CdMn$_2$TiO$_6$ (R3, rhombohedral), constrained to the CdMn$_2$SnO$_6$ lattice by DFT (LDA) => largest single-site spin moment (m$_{max}$) 4.635 μB
manganese tantalate (C2/m, monoclinic), constrained to the MnV$_2$O$_6$ lattice by DFT (PBEsol) => largest single-site spin moment (m$_{max}$) 4.017 μB
ZrMoS$_3$Te (P3m1, trigonal), under an applied pressure of 4 GPa by HSEsol => largest single-site spin moment (m$_{max}$) 0.324 μB
Ba₂LaRuO₆ (#2), under 8 GPa pressure by AM05 (remark: not the ground state) => largest single-site spin moment (m$_{max}$) 1.922 μB [observed: Ba2LaRuO6 (P-1) at ambient pressure: ordered moment 1.96 μB (powder, for Ru, neutron diffraction)]